Calculated properties

RbO4I [I41/a, no. 88] was studied in HSE06@PBE, where its computed Eg (direct) equals 4.587 eV.

Within PBE, CsTlPb2F6 [R3, no. 146] (+1% biaxial strain in the (0001) plane) is found to have a computed Eg (direct) of 4.068 eV.

GaAlB2N4 [P3m1, no. 156] was studied in HSEsol, where its computed Eg (direct) equals 5.226 eV.

GaAlO3 [Cm, no. 8] (+3% uniaxial strain along [001], other dimensions held) was studied in HSE06@PBE, where its computed Eg (direct) equals 4.906 eV. Measurements on GaAlO3 (alloy, R-3c) find a band gap of 6.45 eV (film, XPS energy-loss onset).

ZrO2 [P42/nmc] (+3% biaxial strain in the (001) plane) was studied in PBE0@PBE, where its computed Eg (direct) equals 6.301 eV. In experiments on ZrO2 (tetragonal, P42/nmc), the smallest direct gap is 5.87 eV (film, nanostructure, 5 nm layers in Al2O3 nanolaminate, Al2O3 absorption subtracted, optical transmission and reflection).

Within HSEsol, Ag2InScO4 [P-3m1, no. 164] (+1% biaxial strain in the (0001) plane) is found to have a computed Eg (direct) of 3.088 eV.

LaSb5O12 [R-3m] (-1.2% biaxial strain in the (0001) plane) was studied in PBEsol, where its computed Eg (direct) equals 3.371 eV.

Within HSE06, scandium niobate [P-4m2, no. 115] is found to have a computed Eg (direct) of 3.589 eV. When ScNbO4 (monoclinic wolframite-type, P2/c) is measured, the band gap is 4.8 eV (powder, UV-vis diffuse reflectance).